| compound | space group | functional | remark | E_f [eV atom⁻¹] | measured |
|---|---|---|---|---|---|
| CuInTe2 | P-4m2 | PET-OMat-S+D3(BJ) (machine-learned potential) | - | -0.1 | CuInTe2 (I-42d): formation enthalpy -107.1 kJ/mol |
| Al7InN4P4 | Cm | PET-OMat-S (machine-learned potential) | - | -0.7 | - |
| PdAu3 | C2/m | PBE | - | -0.1 | PdAu3 (alloy, Fm-3m): formation enthalpy -32 kJ/mol, or -0.082 eV/atom (298 K, direct reaction calorimetry) |
| YTaMo4 | F-43m | PW91 | doubtful: it includes the strain energy of another functional's geometry | 0.1 | - |
| ordered In0.75Ga0.25Sb | P-43m | LDA | - | -0.1 | - |
| CeTe | Fm-3m | PBE | doubtful: it includes the strain energy of another functional's geometry | -1.4 | formation enthalpy -72 kcal/mol (298 K) |
| ordered Na2Sr0.5Ca0.5V4O12 | P422 | r2SCAN+rVV10 | doubtful: it includes the strain energy of another functional's geometry | -2.7 | - |
| ordered PtGe0.5Si0.5 | P2_1/m | PBE | - | -0.6 | - |